First-principles data

When P2 S6 Zn2 (C2/m) is measured, the band gap is 3.5 eV. With GW (G0W0 from r²SCAN), we obtain for P2 S6 Zn2 (space group C2/m) a theoretical E$_{g}$ (direct) of 3.93 eV, a renormalisation factor Z at the valence-band maximum of 0.77, a quasi-particle pole strength at the conduction band bottom of 0.80, a theoretical band gap including spin-orbit coupling of 3.49 eV and a theoretical lowest direct bandgap including spin-orbit interaction of 3.93 eV.

Calculations on Li4 P4 Sr3 (space group Immm) with HSE06 yield a theoretical E$_{gap}$ of 0.80 eV.

With r2SCAN, we obtain for Cd1 H6 Ir1 Rb1 (space group P312) a Pugh's ratio B/G of 3.54, a longitudinal wave velocity of 3.02 km s⁻¹, a transverse elastic wave velocity v$_{t}$ of 1.37 km s⁻¹, a mean acoustic wave velocity of 1.54 km s⁻¹, a characteristic Debye temperature Θ of 190 K and a minimum lattice thermal conductivity κ$_{min}$ of 0.55 W/mK.

Calculations on As12 Rh4 Sr1 (space group Im$\bar{3}$) with r2SCAN yield an absorption cross section per particle volume (C$_{abs}$/V) for a small sphere immersed in water, 400 to 700 nm of 5.9 μm²/μm³ and an absorption cross section per particle volume (C$_{abs}$/V) for a small sphere immersed in water, 700 to 1350 nm of 4.6 μm²/μm³.

Calculations on Mg1 Pt7 Si2 (space group I4/mmm) with r2SCAN yield a width of the hyperbolic frequency range of 0.00 eV and an average interband ε₂ between 800 and 2500 nm of 47.

With r2SCAN, we obtain for Au6SnGe2 (space group C2/m) a N(E$_{F}$) including spin-orbit coupling of 0.33 per eV per atom.

With r²SCAN shifted to the HSE06 gap + spin-orbit coupling, we obtain for Al1 Bi2 Cs2 Li1 (space group Ibam) a RI at 589 nm (along a) of 3.42, a refractive index at 589 nm for light polarized along b of 3.29 and a refractive index n$_{c}$ at 589 nm of 3.79.

With r2SCAN, we obtain for Ag4Zn3Al (space group I4/mmm) an unscreened Drude plasma energy of 8.63 eV, a lowest plasmon excitation energy of 10.24 eV, a localised surface plasmon Q factor (−ε$_{1}$/ε$_{2}$) for 633 nm light of 0.94, a solar-weighted absorptance of an optically thick sample of 21 %, a daylight transmittance of a 10 nm film of 25 % and a width of the hyperbolic frequency range of 0.00 eV.

With r2SCAN, we obtain for Fe1 Pt2 Rh5 (space group I4/mmm) a main component V$_{zz}$ of the EFG tensor at Fe of -0.95 ×10²¹ V/m² and a (V$_{xx}$ − V$_{yy}$)/V$_{zz}$ at the Fe site of 0.00.

With r2SCAN, we obtain for B1 Cu1 Ir2 Y1 (space group P4/mmm) a G of 61.9 GPa, an E of 168 GPa, a Poisson ratio (ν) of 0.36, a volumetric mass density of 12.5 g/cm³, a bulk modulus under hydrostatic loading of 193 GPa and a universal anisotropic index of 5.6.

With r²SCAN shifted to the HSE06 gap, we obtain for H6 Na2 Si1 (space group Fm$\bar{3}$m) an α$_{dir}$(589 nm) of 0.00 per μm and an ideal solar cell efficiency η (thickness L = 0.5 μm, direct absorption) of 0.5 %.

With r²SCAN + spin-orbit coupling, we obtain for Bi1 Ir1 Zr1 (space group F$\bar{4}$3m) a SOC-induced split-off energy of the valence band of 0.71 eV, a spin-orbit-induced spin splitting in the valence band of 0.00 meV and a conduction-electron spin splitting of 0.00 meV.

Calculations on Ru6 Sc5 Si1 (space group Immm) with r2SCAN yield an interband contribution to ε$_{2}$ at 0.5 eV of 125, an interband contribution to ε$_{2}$ at 0.75 eV of 68, an interband contribution to ε$_{2}$ at 1 eV of 37, an interband contribution to ε$_{2}$ at 1.25 eV of 18, an interband contribution to ε$_{2}$ at 1.5 eV of 11 and an interband contribution to ε$_{2}$ at 2 eV of 9.6.

Calculations on Rb4Ac3PuTe8 (space group R-3m) with r²SCAN+rVV10 yield a saturation magnetic polarisation J$_{s}$ of 0.087 T.

Calculations on Al2 Nb3 Pt4 (space group C2/m) with r2SCAN yield an absorption cross section per particle volume (C$_{abs}$/V) for a small sphere immersed in water, 400 to 700 nm of 11 μm²/μm³ and an absorption cross section per particle volume (C$_{abs}$/V) for a small sphere immersed in water, 700 to 1350 nm of 3.3 μm²/μm³.

Calculations on Ag1 Rh1 Te4 (space group P2/m) with r²SCAN+rVV10 yield a bulk modulus K of 43 GPa.

With r²SCAN+rVV10, we obtain for Ti2TaS6 (space group P-31m) a Ti 3d partial density of states at the Fermi level per eV per Ti atom of 0.97, a Ta 5d partial density of states at the Fermi level per eV per Ta atom of 0.76 and a S 3p partial density of states at the Fermi level per eV per S atom of 0.12.

Calculations on Hf4C2BiSb (space group P-6m2) with r2SCAN (remark: metallic, and in good metals electrons carry most of the heat) yield a Pugh's ratio B/G of 2.24, a longitudinal wave velocity of 4.29 km s⁻¹, a transverse elastic wave velocity v$_{t}$ of 2.27 km s⁻¹, a mean acoustic wave velocity of 2.53 km s⁻¹, a characteristic Debye temperature Θ of 289 K and a minimum lattice thermal conductivity κ$_{min}$ of 0.72 W/mK.

Calculations on C$_{5}$H$_{9}$CuNO$_{5}$ (space group P$\bar{1}$) with r²SCAN+rVV10 yield an a-axis hole effective mass of 29 m_0.

Calculations on Ag1 Cl3 K1 Na1 (space group P2$_{1}$/m) with r²SCAN+rVV10 shifted to the HSE06 gap yield a n at 589 nm along the indicatrix axis 37° from the crystallographic c axis of 1.71, a refractive index at 589 nm for light polarized along b of 1.72 and a RI at 589 nm (vibration direction 20° from a) of 1.73.

Calculations on C6H3N3O2S (space group P21/c) with r²SCAN+rVV10 yield an energy separation between the two highest valence bands of 0.00 eV.

With r2SCAN, we obtain for tetragonal Heusler Rh$_{2}$FeSb a G of 72.3 GPa, an E of 193 GPa, a Poisson ratio (ν) of 0.34, a volumetric mass density of 10.7 g/cm³, a bulk modulus under hydrostatic loading of 196 GPa and a universal anisotropic index of 0.17.

With r2SCAN, we obtain for B2 Na2 S7 (space group C2/c) a minimum B–S interatomic distance of 1.90 Å and a minimum Na–S interatomic distance of 2.93 Å.

With r²SCAN+rVV10, we obtain for SmTe3 (space group Cmcm) a reflectance at 450 nm of 32 %, a reflectance at 550 nm of 41 %, a reflectance at 633 nm of 63 % and a reflectance at 650 nm of 65 %.

As measured, Fe0.75Pt0.25 (Pm-3m) has a saturation moment per atom of 2.15 μB. With r2SCAN, we obtain for Fe3 Pt1 (space group Pm$\bar{3}$n) a total magnetic moment per atom of 2.33 μB/atom.

With HSE06, we obtain for Cu1 Fe1 K1 Se2 (space group I$\bar{4}$m2) a theoretical E$_{g}$ (direct) of 2.46 eV.

Calculations on Ba1 Cu1 Si3 (space group I4mm) with r2SCAN yield an average Bader volume of Ba of 23.4 Å3, an average Bader volume of Cu of 15.9 Å3 and an average Bader volume of Si of 19.2 Å3.

Calculations on KSi2O4(OH) (space group C2/m) with r2SCAN yield a Pugh's ratio B/G of 2.02, a longitudinal wave velocity of 4.85 km s⁻¹, a transverse elastic wave velocity v$_{t}$ of 2.65 km s⁻¹, a mean acoustic wave velocity of 2.95 km s⁻¹, a characteristic Debye temperature Θ of 367 K and a minimum lattice thermal conductivity κ$_{min}$ of 0.99 W/mK.

Calculations on B4 H16 Na1 Y1 (space group C222$_{1}$) with r²SCAN + spin-orbit coupling yield a spin-orbit-induced spin splitting in the valence band of 0.00 meV and a conduction-electron spin splitting of 1 meV.

Calculations on Ba3 Ca1 Pt1 (space group Pm$\bar{3}$m) with r2SCAN yield an absorption cross section per particle volume (C$_{abs}$/V) for a small sphere immersed in water, 400 to 700 nm of 42 μm²/μm³ and an absorption cross section per particle volume (C$_{abs}$/V) for a small sphere immersed in water, 700 to 1350 nm of 7.8 μm²/μm³.

Calculations on As1 Cr1 Se1 (space group Pca2$_{1}$) with r2SCAN yield a C$_{44}$ of 53.4 GPa, a C$_{55}$ of 52.8 GPa and a C$_{66}$ of 53.4 GPa.

With r2SCAN, we obtain for Ir5 Nb1 (space group Cmmm) a NN Ir–Ir separation of 2.71 Å and a minimum Nb–Ir interatomic distance of 2.71 Å.